First-principles data

Formula	Space group	System	experiment	Theory	Remark	Result
VTaNbC3	P3m1	Zr substituting for Nb, 1 in 4	-	rVV10	doubtful: the cells may differ in a second way, such as a distortion that only some of them made, so their differences needn't come from the stated change	density of electronic states g(E) within roughly 0.4 eV on either side of the Fermi level 0.375 states/eV per atom
Se2S	C2	-	-	PET-OMat-S (machine-learned potential)	doubtful: it includes the strain energy of another functional's geometry	enthalpy of mixing ΔH$_{mix}$ with respect to pure P3121 selenium and P3121 sulfur 30.25 meV/atom
Pd$_{2}$CoCuIn$_{8}$	P422, tetragonal	-	-	DFT (r2SCAN)	-	density of electronic states g(E) within roughly 0.4 eV on either side of the Fermi level 0.493 states/eV per atom
GeSiO4	Cmmm	neutral O vacancy (next to 2 Ge and 1 Si), 24-atom cell	-	PBE+D3(BJ)	-	calculated widest gap in the density of states around E$_{F}$ 2.094 eV; calculated energy gap between occupied and unoccupied states 2.094 eV
CaYPS	Pmmm, orthorhombic	neutral missing yttrium atom (v$_{\mathrm{Y}}$), biaxial ε$_{∥}$ = -1.6%, (100) plane in the ordered lattice's basis, cell size 32 atoms	-	DFT-PBE	-	density of electronic states g(E) within roughly 0.4 eV on either side of the Fermi level 0.226 states/eV per atom
TiPtSi	F$\bar{4}$3m, cubic	(110) slab, film 6.3 angstroms in thickness	-	revPBE	doubtful: it includes the strain energy of another functional's geometry	E$_{surf}$ 1.9 J/m^2
cadmium dichloride	R$\bar{3}$m, rhombohedral	2D sheet, 3 layers thick	bulk CdCl2 (R-3m): band gap = 6.4 eV (single crystal, near-normal-incidence reflectance)	HSE06@PBE	-	calculated lowest direct bandgap 4.944 eV
InAlCO	P3m1, trigonal	-	-	MACE-MPA-0 (machine-learned potential)	-	incompressibility 123 GPa